First-principles data

Calculations on tetragonal niobium arsenide (I41md) with r2SCAN yield a C44 of 90.15 GPa, a Poisson's ratio (Voigt–Reuss–Hill average) of 0.267, a polycrystalline P-wave velocity of 6.131 km s⁻¹, an isotropic aggregate VS of 3.459 km s⁻¹ and a Debye temperature from elastic constants of 440.5 K. As measured, it has a Debye temperature of 450 K (Weyl semimetal phase, single crystal, calorimetric, thermal relaxation calorimetry). With PET-MAD-S 1.6+D3(BJ) (machine-learned potential), we obtain for cubic H8P2ClF (F-43m) an E_form of -0.33 eV per atom. With optB86b-vdW, we obtain for CsCl-type BiTh a mean density of states in a window of roughly ±0.2 eV centred on EF of 1.087 states/eV per atom, a mean carrier speed at the Fermi energy of 3.755 10⁵ m/s, a Hill shear modulus of 30.48 GPa, a modulus of elasticity (Hill average) of 81.09 GPa, a C11 of 111.5 GPa and a C12 of 63.64 GPa. With PBEsol, we obtain for monoclinic Fe2PdTe4 (C2/m) (spins parallel) a length of lattice vector a of 13.03 Å, a unit-cell edge length b of 3.880 Å, a cell parameter along the c axis of 6.484 Å, a calculated density of 8.408 g/cm3 and an average nearest-neighbor distance of 2.576 Å.